{"compound": "willemite-II N4Si3", "system": "-1% uniaxial strain parallel to [001]", "observed": "unstrained N4Si3 (amorphous): static permittivity 7.5 (298 K)", "method": "PBE", "ε_s": 9.4}
{"compound": "alpha-cristobalite-like CO2", "space_group": "P41212", "method": "GW (G0W0 from PBE)", "computed E_g (direct) [eV]": 9.823}
{"compound": "NaSe2Yb", "space_group": "R-3m", "method": "PBEsol", "remark": "4f levels left out", "m_h* (harmonic average over directions) [m0]": 0.371}
{"compound": "Cr2MoO9", "space_group": "Cmmm", "system": "lattice parameters set to W2MoO9 values", "method": "r2SCAN", "net magnetic moment μ [μ_B/atom]": 0.00}
{"compound": "HfO4Si", "space_group": "F-43m", "method": "GW (G0W0 from PBE)", "computed E_g (direct) [eV]": 6.997}
{"compound": "Hf2TiVN4", "space_group": "P2/m", "system": "-2.4% biaxial strain in the (001) plane", "method": "HSEsol", "net magnetic moment μ [μ_B/atom]": 0.04}
{"compound": "zinc-blende SZn", "system": "+0.8% uniaxial strain parallel to [001]", "observed": "unstrained SZn (F-43m): highest zone-centre phonon 277.5 cm⁻¹ (16 K, Raman scattering)", "method": "Stillinger-Weber (force field)", "remark": "without LO-TO splitting", "highest optical phonon frequency at Γ [1/cm]": 473}
{"compound": "Al3GaSb2As2", "space_group": "Fmm2", "system": "-0.8% biaxial strain in the (001) plane", "method": "MACE-MPA-0 (machine-learned potential)", "total energy per atom referenced to zero strain [meV per atom]": 0.795, "avg. in-plane stress (+ = tension) [GPa]": -0.601}
{"compound": "KAgBr2", "space_group": "P-3m1", "system": "+1.5% biaxial strain in the (0001) plane, other dimensions held", "method": "CHGNet 0.3.0 (machine-learned potential)", "total energy per atom referenced to zero strain [meV per atom]": 1.387, "avg. in-plane stress (+ = tension) [GPa]": 0.455}
{"compound": "ordered Cd0.5Zn0.5Se0.5Te0.5", "space_group": "P3m1", "system": "+2.4% uniaxial strain parallel to [11-20]", "method": "PBE", "remark": "without LO-TO splitting", "highest optical phonon frequency at Γ [1/cm]": 183}
{"compound": "Sn3SiGe4", "space_group": "Cm", "method": "PET-MAD-S 1.6 (machine-learned potential)", "volume per atom [Å^3/atom]": 27.2}
{"compound": "GeN4Sn2", "space_group": "P21/m", "system": "at a pressure of 5 GPa", "method": "MACE-MPA-0 (machine-learned potential)", "volume per atom [Å^3/atom]": 15.0}
{"compound": "MoSi6W2", "space_group": "C222", "system": "-1.5% uniaxial strain parallel to [100]", "method": "PBEsol", "a [Å]": 4.511, "lattice parameter b [Å]": 7.954, "unit cell dimension c [Å]": 6.625, "density [g/cm^3]": 8.831, "mean nearest-neighbour distance [Å]": 2.559, "minimum first-shell coordination distance d_min of Mo [Å]": 2.565}
{"compound": "KMn2As2O8", "space_group": "R-3", "method": "r2SCAN", "net magnetic moment μ [μ_B/atom]": 0.69}
{"compound": "half-Heusler BiNiSc", "method": "LDA", "VRH shear modulus G [GPa]": 65.09, "Hill Young's modulus E_H [GPa]": 165.1, "elastic modulus C11 [GPa]": 211.9, "elastic modulus C12 [GPa]": 72.38, "elastic modulus C44 [GPa]": 62.15}
{"compound": "ordered Hf0.25Zr0.25Ti0.5W2", "space_group": "P3m1", "system": "under biaxial strain of +2.4% in the (0001) plane, other dimensions fixed", "method": "PBEsol", "computed bandgap energy [eV]": 0.00}
{"compound": "Al5As3GaN3", "space_group": "P3m1", "method": "r2SCAN", "E_form [eV atom⁻¹]": -0.60}
{"compound": "Ni3PtSi4", "space_group": "Pm", "system": "ε_biax = +0.5% in the (001) plane", "method": "PBEsol", "longest center-to-vertex distance in the Ni coordination polyhedron [Å]": 2.755, "ε_⊥ (normal to the (001) plane) [%]": -0.527}
{"compound": "Bi2PbSe4", "system": "atomically thin sheet, uniaxial ΔL/L_0 = +3% along the in-plane direction orthogonal to a shortest lattice vector", "method": "PW91", "computed E_g (direct) [eV]": 1.149}
{"compound": "TaIr2WO8", "space_group": "Cmm2", "method": "LDA", "volume per atom [Å^3/atom]": 11.0}
{"compound": "CoLa2MnSi2", "space_group": "P-4m2", "system": "+1.2% uniaxial strain parallel to [110]", "method": "PBEsol", "computed bandgap energy [eV]": 0.00}
{"compound": "Li2Nb4O11", "space_group": "C2/m", "system": "at a pressure of 9 GPa", "method": "PBE+D3(BJ)", "remark": "doubtful", "m_h* (harmonic average over directions) [m0]": 1.906}
{"compound": "Ge3S3Sb2Te3", "space_group": "Cm", "method": "r2SCAN", "volume per atom [Å^3/atom]": 28.4}
{"compound": "Zr2Ge2SeS", "space_group": "P4mm", "method": "PET-OMAD-S (machine-learned potential)", "volume per atom [Å^3/atom]": 18.0}